Calculated properties

- CoPtZr4 (100) surface (space group I422), d_slab = 13.0 Å: DFT-HSE06 work function 2.8 eV
- Hg3S5Se3Zn5 (space group P3m1), neutral native Se interstitial (Se(i)), supercell size: 48 atoms: r2SCAN+D4 computed widest gap near the Fermi level 0.437 eV, computed gap between filled and empty levels 0.437 eV
- La5Pb3Sb (space group P6_3/mcm), neutral Pb vacancy (VPb), relative to the pure elements, supercell of 36 atoms: DFT-PBEsol formation energy 2.3 eV
- La2PTe (space group R-3m), neutral Te vacancy (VTe), supercell size: 28 atoms: DFT-r2SCAN density of states within about 0.4 eV of the Fermi level 0.514 states/eV per atom
- Ni3Ru7 (space group P-6m2): DFT-PBEsol lattice constant a 2.661 Å, lattice constant c 20.57 Å
- AgF6PtRb (space group P312), O dopant on a F site (OF), dopant: O, 16.7%: DD-r2SCANH computed gap between filled and empty levels 5.578 eV, net spin moment of the cell 1 μB, largest spin moment on one atom 0.613 μB
- NaO6RuSr2 (space group P2_1/c), neutral Na antisite on the Sr site (NaSr), relative to the pure elements, supercell of 40 atoms: DFT-HSE06 (remark: doubtful: it includes the strain energy of another functional's geometry) formation energy 4.9 eV
- CGa2La2Ru2, thin film exposing the (100) face, thickness: approx. 13 Å, indexing: ordered cell, substitution: In for outermost Ga: DFT-PBEsol work function 3.8 eV
- GaSH (space group P1), P substituting for S (site 1 of 2), 1 in 8: DFT (LDA) (remark: doubtful: the moment doesn't fit the electron count, so bands are partly filled on this k-mesh) computed widest gap near the Fermi level 1.515 eV, computed gap between filled and empty levels 0.000 eV
- Br4HgLi2 (space group I-4): DFT (LDA) formation energy -1.3 eV/atom
- RhCo2NiAl4 (space group R-3m), Pb substituting for Al (8-fold site), 6.25% Pb: PBEsol+DMFT largest lasting moment of a d shell in the paramagnet 0.397 μB, largest instantaneous moment of a d shell 1.369 μB
- Cu3Fr3Sb2 (space group R-3m): r2SCAN+SOC hole mass (harmonic mean over directions) 0.862 m_e
- C5SiTa5Ti (space group Cm), neutral H in an interstitial position (H(i)), relative to the pure elements, supercell of 36 atoms: DFT-PBEsol formation energy 0.2 eV
- CaNb3O6 (space group Immm), V substituting for Nb (6-fold site), 1 in 12: DFT-r2SCAN largest spin moment on one atom 1.901 μB
- Sr4FePtO8 (space group Cmmm): DFT-r2SCAN formation energy -2.3 eV/atom
- IrMgTaZn (110) surface (space group F-43m), d_slab = 4.4 Å: DFT (LDA) (remark: doubtful: it includes the strain energy of another functional's geometry) surface energy 1.8 J/m2
- Cs2Se4Sn2Sr (010) surface (space group C2/m), d_slab = 6.3 Å: PBEsol+D3 (remark: doubtful: the cells may differ in a second way, such as a distortion that only some of them made, so their differences needn't come from the stated change) ionization potential 4.3 eV
- delta-Al3Pd2, Pb dopant on an Al site (PbAl) (11-fold site), on 1 of 27 sublattice sites: DFT-PBEsol density of states within about 0.4 eV of the Fermi level 0.242 states/eV per atom
- Zn2OS (space group I-42d): DFT-HSE06 formation energy -1.2 eV/atom
- orthorhombic BeSiN₂, substitutional Ag on the Be site, site fraction 1/8: DFT-PBEsol net spin moment of the cell 1 μB, largest spin moment on one atom 0.271 μB
- La2Fe2SiGe3 (space group Pm): DFT-r2SCAN density of states within about 0.4 eV of the Fermi level 0.524 states/eV per atom, energy of mixing from LaFeSi2 and LaFeGe2 in the P21/m structure -29.77 meV/atom
- HgSe2Zn (space group Cm): DFT-HSE06 shortest distance between two atoms 2.464 Å
- B3 magnesium telluride, Au dopant on a Mg site (AuMg), on 1 of 27 sublattice sites: DFT-r2SCAN net spin moment of the cell 1 μB, largest spin moment on one atom 0.184 μB
- rock-salt vanadium mononitride (space group Fm-3m): GFN1-xTB (tight binding) shear modulus (Hill average) 46.70 GPa, Young's modulus (Hill average) 127.6 GPa, elastic constant C11 209.8 GPa, elastic constant C12 133.0 GPa, elastic constant C44 53.23 GPa, Poisson's ratio (Hill average) 0.366 [observed: shear modulus = 142 GPa (NaCl type), Young's modulus = 357 GPa (NaCl type); VN (Fm-3m): Poisson's ratio = 0.256 (film, VRH average of measured elastic constants); VN (cubic, Fm-3m): C11 = 530 GPa (epitaxial single-crystal film on MgO(001), 1.2 um thick, SAW velocity directional variation), C12 = 142 GPa (epitaxial single-crystal film on MgO(001), 2.6 um thick, SAW velocity directional variation), C44 = 138 GPa (epitaxial single-crystal film on MgO(001), 1.2 um thick, SAW velocity directional variation)]
- ScInS3 (space group P21/m), sheet, 2 layers: vdW-DF2 computed smallest direct gap 1.954 eV
- Al2CuTi3 (001) surface (space group P2/m), d_slab = 20.5 Å: rev-vdW-DF2 (remark: doubtful: it includes the strain energy of another functional's geometry) surface energy 1.9 J/m2
- FeCoSn4 (space group I422), (100) surface, 9.5 Å film: PBEsol+DMFT largest lasting moment of a d shell in the paramagnet 1.297 μB, largest instantaneous moment of a d shell 2.051 μB, mass enhancement of the quasiparticles 2.248
- CHf5N5Ti (space group Pm), neutral N vacancy (VN) (site 1 of 5), relative to the pure elements, supercell of 24 atoms: r2SCAN+SOC (remark: doubtful: it includes the strain energy of another functional's geometry) formation energy 3.4 eV
- Mn3CuO4 (space group Fmmm): DFT-r2SCAN (remark: doubtful: the cell and its end members may not have kept one structure) energy of mixing from CuO and MnO in the P42/mmc structure -71.21 meV/atom
- Nb2TaMo6 (space group C2/m): DFT-r2SCAN volume 16 Å³/atom
- Al3CuGe2Zr3 (space group P-62m): DFT (LDA) density of states within about 0.4 eV of the Fermi level 0.381 states/eV per atom
- Ge5Sn (space group Pmm2): DFT-r2SCAN lattice constant a 4.116 Å, lattice constant b 12.38 Å, lattice constant c 5.836 Å